According to DFT-r2SCAN, a random alloy of Ni2.25Ag0.75Pt [Pm-3m] has a volume of 13.2 Å³ per atom. According to DFT-r2SCAN, IrRuO<sub>4</sub> [I4<sub>1</sub>md] has a volume of 10.5 Å³ per atom. At the DFT-r2SCAN level, kyawthuite (BiSbO<sub>4</sub>) shows a volume of 13.1 Å³ per atom. Experimentally, it has a volume of 12.86 Å³/atom (293 K, diffraction). According to r²SCAN+rVV10, a random alloy of ZnSnAs1.792P0.208 [I-42d] has a volume of 24.7 Å³ per atom. At the DFT-r2SCAN level, Sc<sub>9</sub>Te<sub>2</sub> [Cmc2<sub>1</sub>] shows a volume of 24.0 Å³ per atom. According to r²SCAN+rVV10, PdBa<sub>6</sub>N [C2/m] has a volume of 45.1 Å³ per atom. At the r²SCAN+U level, VBa<sub>2</sub>F<sub>6</sub> [P2<sub>1</sub>/c] shows a volume of 17.1 Å³ per atom. At the r²SCAN+rVV10 level, Na<sub>2</sub>B<sub>12</sub>I<sub>12</sub> [P-1] shows a volume of 27.4 Å³ per atom.